First-principles data

Formula & Symmetry & System & Theory & Remark & Result & measured \\
\hline
orthorhombic TaWV$_{2}$S$_{8}$ & Pmm2, orthorhombic & (010) in-plane biaxial strain of +1.6% & HSE06+D3(BJ) & - & computed energy band gap 0.00 eV & - \\
Zr2Pt2GePb & R3m & - & DFT-PBEsol & - & stiffness matrix element C13 98.85 GPa; stiffness matrix element C33 237.2 GPa; stiffness matrix element C44 56.84 GPa; ν$_{VRH}$ 0.316; polycrystalline longitudinal sound velocity 4.451 km/s; transverse elastic wave velocity in the polycrystal 2.307 km/s & - \\
WC-type NbN & - & - & DFT-PBEsol & doubtful & phonon-induced electrical resistivity parallel to the basal plane at 300 K 27.69 uOhm cm; ρ$_{ph}$(300 K) along c 38.74 uOhm cm; e-ph coupling constant 0.101; electron mean free path λ (300 K) 20.21 nm & NbN (cubic, Fm-3m): resistivity = 58 μΩ cm; NbN (phase not stated): resistivity = 78 μΩ cm, electron–phonon coupling constant = 0.95 (femtosecond pump-probe reflectivity) \\
orthorhombic ordered Mg$_{0.5}$Hg$_{0.5}$S & Pmc2$_{1}$, orthorhombic & - & GW (G0W0 from r²SCAN) & - & computed E$_{g}$^dir 2.419 eV & - \\
CsRbSi2H4 & P1 & - & DFT-HSE06 & - & computed energy band gap 2.88 eV & - \\
tetragonal K$_{2}$SrSiO$_{4}$ & I$\bar{4}$2m, tetragonal & - & DFT-HSE06 & - & computed energy band gap 4.74 eV & - \\
Ta5Mo3 & Im-3m & - & DFT (LDA) & - & cell volume per atom 16.3 A^3/atom & - \\
AgPbTeF & P4/nmm & at 1.5 GPa & DFT-r2SCAN & - & cell volume per atom 22.1 A^3/atom & - \\
SrPb5Te6 & C2/m & at 1.5 GPa & DFT-HSE06 & - & computed energy band gap 1.49 eV & - \\
hexagonal YCd$_{2}$ & P6/mmm, hexagonal & - & DFT-PBEsol & - & cell volume per atom 23.3 A^3/atom & YCd2 (P-3m1): volume = 24.09 Å³/atom (diffraction) \\
In3AuAs4 & I-42m & - & PET-OMAD-S (machine-learned potential) & without LO-TO splitting & highest Γ-point phonon frequency 211 cm-1 & - \\
Y2SbO2 & I4/mmm & - & DFT-PBEsol & - & heat of formation -2.79 eV atom⁻¹ & - \\